Ru3VO6 (R3) by LDA (remark: doubtful) -> N(E) within ~0.2 eV of EF 0.644 states/eV per atom
L12 Au₃Ni, at 6 GPa by PBEsol (remark: doubtful) -> N(E) within ~0.2 eV of EF 0.574 states/eV per atom
Nb2CuAl (Pmmm), +1% biaxial strain in the (001) plane by WC -> N(E) within ~0.2 eV of EF 0.677 states/eV per atom, mean Fermi speed 3.751 10⁵ m/s, total energy per atom referenced to zero strain 2.374 meV/atom, average of the two in-plane principal stresses (tension taken as positive) 2.230 GPa
Cr3Ga (Pm-3n) by r2SCAN -> N(E) within ~0.2 eV of EF 0.655 states/eV per atom
HfTi₂NbSi₄ (Pmmm), +2.4% biaxial strain in the (001) plane by r2SCAN -> N(E) within ~0.2 eV of EF 0.541 states/eV per atom, total energy per atom referenced to zero strain 8.855 meV/atom, average of the two in-plane principal stresses (tension taken as positive) 3.630 GPa
ordered NbS₀.₅Se₁.₅ (P3m1) by vdW-DF -> N(E) within ~0.2 eV of EF 1.029 states/eV per atom
CaNi₅ (P6/mmm) by PBEsol -> N(E) within ~0.2 eV of EF 1.202 states/eV per atom, near-EF spin polarization -43.45 %, maximum local spin moment 0.501 μ_B
PtPdGa₂ (P4/mmm) by AM05 -> N(E) within ~0.2 eV of EF 0.349 states/eV per atom, mean Fermi speed 8.302 10⁵ m/s
rock-salt BiSe, at 2 GPa by PBEsol -> N(E) within ~0.2 eV of EF 0.689 states/eV per atom, mean Fermi speed 10.27 10⁵ m/s
B2 NiAl by PBE -> N(E) within ~0.2 eV of EF 0.421 states/eV per atom, mean Fermi speed 6.904 10⁵ m/s, Voigt–Reuss–Hill shear modulus 72.10 GPa, VRH Young's modulus 187.9 GPa, Poisson's ratio (Voigt–Reuss–Hill average) 0.303, longitudinal acoustic velocity (polycrystalline average) 6.595 km s⁻¹; vs measured: shear modulus 70 GPa (single crystal, aggregate average of measured single-crystal constants), Young's modulus 193 GPa (polycrystal, 295 K), Poisson's ratio 0.313 (298 K)
SrCu₂N₂ (P2/m), +1.5% biaxial strain in the (010) plane by PBE -> N(E) within ~0.2 eV of EF 0.704 states/eV per atom, total energy per atom referenced to zero strain 3.041 meV/atom, average of the two in-plane principal stresses (tension taken as positive) 2.265 GPa
LaScNiO₄ (I4mm), at 4 GPa by PBE -> N(E) within ~0.2 eV of EF 0.262 states/eV per atom, near-EF spin polarization -60.37 %, maximum local spin moment 0.390 μ_B
L12 FePt₃ by WC (remark: not the ground state) -> N(E) within ~0.2 eV of EF 1.082 states/eV per atom, mean Fermi speed 3.232 10⁵ m/s, near-EF spin polarization -36.88 %, maximum local spin moment 3.288 μ_B; vs measured: ordered moment 3.3 μB (Cu3Au type, for Fe, atomically ordered, neutron diffraction)
CoNiSbI (P3m1) by LDA -> N(E) within ~0.2 eV of EF 0.779 states/eV per atom, mean Fermi speed 2.355 10⁵ m/s, near-EF spin polarization -32.68 %, maximum local spin moment 1.770 μ_B
VPtNi (Imm2), +2% uniaxial strain along [100] by PBEsol -> N(E) within ~0.2 eV of EF 0.828 states/eV per atom, mean Fermi speed 3.347 10⁵ m/s, total energy per atom referenced to zero strain 4.459 meV/atom, σ_uniaxial (tensile > 0) 4.983 GPa
ScPdC₂ (P4/nmm) by PBE -> N(E) within ~0.2 eV of EF 0.389 states/eV per atom